Simulation summary

compound & space group & system & functional & remark & result & experiment \\
\hline
CuBaTeF & P4/nmm & - & r2SCAN+rVV10 & - & volume 22.5 Å³ per atom & - \\
YCl3 & C2/m & - & HSE06+D3 & - & calculated electronic band gap 5.87 eV & - \\
MoNa2O4 & Fd-3m & - & r2SCAN & of the electrons alone, at long wavelengths & index of refraction (n) 1.67 & refractive index = 1.714 (powder, at 589 nm, grain immersion) \\
chalcopyrite ZnGeP2 & I-42d & - & RPBE & - & compression modulus 68 GPa & bulk modulus = 79 GPa (energy-dispersive x-ray diffraction in a diamond anvil cell) \\
CsTbCdSe3 & Cmcm & - & PBEsol & - & ΔEf -1.37 eV/atom & - \\
Dy2Ba3P4S16 & Pbcn & structure relaxed at the r²SCAN level & DD-RSH-CAM & 4f levels left out & calculated minimum direct band gap 4.14 eV & - \\
B1 ScN & - & - & vdW-DF-cx & - & ΔEf -2.15 eV/atom & formation enthalpy = -284.5 kJ/mol, or -1.474 eV/atom (single crystal, 298 K) \\
KAsSe2 & Cc & - & HSE06 & - & calculated minimum direct band gap 2.49 eV & - \\